Computed values

## Fe6Pt5Ni [Immm]
PET-OMat-S (machine-learned potential) results
volume per atom: 13.6 Å³/atom

## Ta3Te2 [No. 139]
r2SCAN+D3(BJ) results
volume per atom: 22.1 Å³/atom

## CsZnCdBO3Cl2 [No. 146]
SevenNet-l3i5 (machine-learned potential) results
volume per atom: 26.2 Å³/atom

## Rh8InGaAl6 [No. 139]
DFT (r2SCAN) results
volume per atom: 13.7 Å³/atom

## Be3CuS4 [No. 215]
DFT (r2SCAN) results
volume per atom: 15.2 Å³/atom

## Sb2Se2S [No. 12]
PET-MAD-S 1.6+D3(BJ) (machine-learned potential) results
volume per atom: 26.0 Å³/atom

## Ta4Mo5 [No. 139]
PET-MAD-S 1.6 (machine-learned potential) results
volume per atom: 16.7 Å³/atom

## Ta3Ir5 [No. 55]
SevenNet-0 (machine-learned potential) results
volume per atom: 15.7 Å³/atom

## Nb5Mo4 [I4/mmm]
DFT (PBEsol) results
volume per atom: 16.4 Å³/atom

## In2Al3As4Sb [No. 44]
DFT (r2SCAN) results
volume per atom: 26.3 Å³/atom

## TaPt2Al5 [No. 69]
hybrid DFT (HSE06) results
volume per atom: 15.3 Å³/atom

## Ge2SnCl4F4 [No. 12]
r2SCAN+rVV10 results
volume per atom: 20.6 Å³/atom

## Al5InGa6O18 [No. 1]
DFT (r2SCAN) results
volume per atom: 13.2 Å³/atom

## SrMg2P2O8 [No. 147]
hybrid DFT (HSE06) results
volume per atom: 14.4 Å³/atom

## Al4PAsSb2 [P3m1]
DFT (r2SCAN) results
volume per atom: 25.4 Å³/atom

## RbK2OsO4 [No. 119]
r2SCAN+rVV10 results
volume per atom: 18.0 Å³/atom

## Ti4CoRh [P4/mmm]
DFT (PBEsol) results
volume per atom: 14.3 Å³/atom

## silicon carbide (SiC) [No. 38]
DFT (r2SCAN) results
volume per atom: 10.9 Å³/atom
experiment: SiC (R3m): volume 10.36 Å³/atom (diffraction)

## PbGeSe2 [Cm]
rev-vdW-DF2 results
volume per atom: 28.9 Å³/atom

## GdAu2Si2 [I4/mmm]
PET-OMat-S (machine-learned potential) results
volume per atom: 19.0 Å³/atom
experiment: volume 18.30 Å³/atom (diffraction)

## SrRuO3 [Imma]
DFT (r2SCAN) results
volume per atom: 12.2 Å³/atom
experiment: SrRuO3 (Pnma): volume 12.08 Å³/atom (diffraction)

## Mg4Au2Sn [No. 166]
PET-MAD-S 1.6 (machine-learned potential) results
volume per atom: 20.7 Å³/atom

## YCuZn [No. 189]
PET-MAD-S 1.6 (machine-learned potential) results
volume per atom: 18.6 Å³/atom

## Fe4Co3 [No. 139]
EAM (force field) results
volume per atom: 11.4 Å³/atom

## Au2Ag8InSn [No. 2]
DFT (r2SCAN) results
volume per atom: 18.2 Å³/atom

## LaFeCN [No. 129]
MACE-MPA-0 (machine-learned potential) results
volume per atom: 12.1 Å³/atom

## NiPt3Ag5 [No. 44]
SevenNet-l3i5 (machine-learned potential) results
volume per atom: 16.5 Å³/atom

## AgZnPS2O2 [C2]
SevenNet-l3i5 (machine-learned potential) results
volume per atom: 18.5 Å³/atom

## YPt2Al [No. 194]
DFT (PBEsol) results
volume per atom: 18.2 Å³/atom

## Ni10PbSiAs2 [No. 139]
r2SCAN+rVV10 results
volume per atom: 12.3 Å³/atom

## Hg2Zn3Se3Te2 [No. 8]
vdW-DF2 results
volume per atom: 31.4 Å³/atom

## CaZrAsPO8 [Cm]
MACE-MPA-0 (machine-learned potential) results
volume per atom: 14.4 Å³/atom